ThAg2 (P6/mmm): theory against experiment

Lattice constant a: calculated: DFT (r2SCAN) 4.872 Å | measured: 4.837 Å (diffraction)
Volume: calculated: PET-OMat-S (machine-learned potential) 23.23 Å³/atom; DFT (PBE) 23.23 Å³/atom; AM05 21.99 Å³/atom; r2SCAN+rVV10 22.49 Å³/atom; PET-MAD-S 1.6 (machine-learned potential) 23.13 Å³/atom; DFT (PBEsol) 21.99 Å³/atom; DFT (r2SCAN) 22.88 Å³/atom; r2SCAN+D3(BJ) 22.4 Å³/atom | measured: 22.65 Å³/atom (diffraction)
Lattice constant c: calculated: DFT (r2SCAN) 3.339 Å | measured: 3.353 Å (AlB2 type); 3.354 Å (diffraction)